Q: What does PBE+D4 give for zinc-blende boron phosphide?
A: The V/N is 11.4 A^3/atom.
Experimentally, it has a volume of 11.68 Å³/atom (diffraction).

Task: estimate the r2SCAN+D3(BJ) result for Cs3Bi (Fm-3m).
Answer: V/N 50.0 A^3/atom

Task: estimate the PET-OMAD-S (machine-learned potential) result for Ba3CdO4 (Pm-3m).
Answer: V/N 19.2 A^3/atom

Q: What does PBEsol+D3(BJ) give for hexagonal sodium phosphide (P6_3/mmc) (-2% equibiaxial strain in (0001))?
A: The V/N is 20.8 A^3/atom.
As measured, unstrained Na3P (P63/mmc) has a volume of 23.32 Å³/atom (165 K, diffraction).

Q: What does PET-OMat-S (machine-learned potential) give for rhombohedral Al4C3 (R-3m) (at 16 GPa)?
A: The V/N is 10.7 A^3/atom.
Experiment gives Al4C3 (R-3m) at ambient pressure a volume of 11.42 Å³/atom (diffraction).

Q: What does PBEsol give for ordered Sc0.25In0.5Ga0.25N (R-3m)?
A: The V/N is 11.5 A^3/atom.

Task: estimate the SevenNet-0 (machine-learned potential) result for vacancy-ordered double perovskite cesium hexachlorostannate (+0.5% equibiaxial strain in (001)).
Answer: V/N 34.9 A^3/atom
Measurements on unstrained Cs2SnCl6 (Fm-3m) find a volume of 30.78 Å³/atom (diffraction).

Q: What does PET-OMat-S (machine-learned potential) give for AlTiC2 (R-3m)?
A: The V/N is 10.0 A^3/atom.

Task: estimate the PBEsol result for HfPdSi (F-43m).
Answer: V/N 18.0 A^3/atom
Experiment gives HfPdSi (Pnma) a volume of 16.05 Å³/atom (diffraction).

Task: estimate the PBE result for TiW2 (I4/mmm).
Answer: V/N 16.1 A^3/atom

Q: What does r2SCAN give for aluminum (under an applied pressure of 15 GPa)?
A: The V/N is 14.1 A^3/atom.
Experimentally, Al (Fm-3m) at ambient pressure has a volume of 16.60 Å³/atom (diffraction).

Task: estimate the PBE result for rutile platinum dioxide (P4_2/mnm).
Answer: V/N 11.3 A^3/atom

Task: estimate the r2SCAN result for GeSbZr (P4/nmm).
Answer: V/N 21.2 A^3/atom

Task: estimate the r2SCAN result for silver.
Answer: V/N 17.3 A^3/atom
When Ag (Fm-3m) is measured, the volume is 17.06 Å³/atom (diffraction).

Q: What does LDA give for N2VZr (R-3m)?
A: The V/N is 9.9 A^3/atom.

Task: estimate the PBEsol result for TiNbN2 (P-6m2).
Answer: V/N 10.1 A^3/atom